{"formula": "orthorhombic BaZnOS", "sg": "Cmcm", "case": "+3.6% equibiaxial strain in (100)", "xc": "PBEsol", "atomic volume [Å³/atom]": 20, "experiment": "unstrained BaZnOS (Cmcm): volume = 19.47 Å³/atom (240 K, diffraction)"}
{"formula": "rhombohedral Ge₂Si₃C₃Sn₂", "sg": "R3m", "xc": "PBE", "atomic volume [Å³/atom]": 17}
{"formula": "hexagonal TiMoCo₆", "sg": "P6̄m2", "case": "-2.4% equibiaxial strain in (0001)", "xc": "PBEsol", "atomic volume [Å³/atom]": 11}
{"formula": "WS2", "sg": "P63/mmc", "xc": "r2SCAN+rVV10", "atomic volume [Å³/atom]": 18, "experiment": "volume = 17.68 Å³/atom (diffraction)"}
{"formula": "La", "sg": "Im-3m", "xc": "LDA", "atomic volume [Å³/atom]": 33, "experiment": "La (Fm-3m): volume = 37.30 Å³/atom (diffraction)"}
{"formula": "rhombohedral ScInN₂", "sg": "R3̄m", "case": "under uniaxial strain of -0.8% in the [0001] direction", "xc": "PET-MAD-S 1.6 (machine-learned potential)", "atomic volume [Å³/atom]": 12}
{"formula": "NiAs-type MnTe", "case": "-3% equibiaxial strain in (0001)", "xc": "PBE", "atomic volume [Å³/atom]": 22, "experiment": "unstrained MnTe (P63/mmc): volume = 25.25 Å³/atom (diffraction)"}
{"formula": "hexagonal AlN", "sg": "P6₃/mmc", "case": "optimized from the NiAs prototype", "xc": "PBEsol", "atomic volume [Å³/atom]": 8, "experiment": "AlN (P63mc): volume = 10.43 Å³/atom (diffraction)"}
{"formula": "trigonal In₃AlN₄", "sg": "P3m1", "xc": "GFN1-xTB (tight binding)", "atomic volume [Å³/atom]": 16}
{"formula": "monoclinic PrVNbO₆", "sg": "C2", "xc": "PBE+U", "atomic volume [Å³/atom]": 13}
{"formula": "rhombohedral TaMo₃", "sg": "R3̄m", "xc": "PET-OMAD-S (machine-learned potential)", "atomic volume [Å³/atom]": 16}
{"formula": "10H-SiC", "sg": "P3m1", "case": "+1.2% equibiaxial strain in (0001)", "xc": "GFN1-xTB (tight binding)", "atomic volume [Å³/atom]": 12, "experiment": "unstrained SiC (P3m1): volume = 10.34 Å³/atom (diffraction)"}
{"formula": "MnSnO3", "sg": "R3c", "xc": "PBEsol", "atomic volume [Å³/atom]": 12, "experiment": "MnSnO3 (R-3): volume = 12.02 Å³/atom (diffraction)"}
{"formula": "hexagonal VNbC₂", "sg": "P6̄m2", "case": "-2% equibiaxial strain in (0001)", "xc": "revPBE", "atomic volume [Å³/atom]": 10}
{"formula": "orthorhombic RbKTe₃", "sg": "Cmc2₁", "xc": "r²SCAN", "atomic volume [Å³/atom]": 40}
{"formula": "tetragonal Ni₁₂Ga₃Sn", "sg": "P4/mmm", "xc": "PBE", "atomic volume [Å³/atom]": 12}
{"formula": "Fe2Pt2PdNi3", "sg": "Pmm2", "case": "-1.5% uniaxial strain along [001]", "xc": "PET-OMat-S (machine-learned potential)", "atomic volume [Å³/atom]": 13}
{"formula": "trigonal Se", "xc": "PBEsol", "remark": "doubtful: it relaxed to a cell whose proportions differ from the given one's by over 8%", "atomic volume [Å³/atom]": 24, "experiment": "volume = 26.10 Å³/atom (diffraction)"}
{"formula": "orthorhombic In₃GaSbAs₃", "sg": "Pmm2", "case": "+2% equibiaxial strain in (001)", "xc": "PBEsol", "atomic volume [Å³/atom]": 29}
{"formula": "hexagonal InAlTe₃", "sg": "P6₃/mmc", "xc": "PBEsol", "atomic volume [Å³/atom]": 32}
{"formula": "monoclinic Ni₂Cu₃", "sg": "C2/m", "case": "-1% equibiaxial strain in (001)", "xc": "MACE-MPA-0 (machine-learned potential)", "atomic volume [Å³/atom]": 11}
{"formula": "orthorhombic Ga₂AlN₃", "sg": "Immm", "case": "under uniaxial strain of +1% in the [001] direction", "xc": "r²SCAN", "atomic volume [Å³/atom]": 9}
{"formula": "Y2ScAlO6", "sg": "P4/mmm", "xc": "PBEsol", "atomic volume [Å³/atom]": 11}
{"formula": "Sr2FeVO6", "sg": "P4/mmm", "case": "at 16 GPa", "xc": "SevenNet-0 (machine-learned potential)", "atomic volume [Å³/atom]": 11}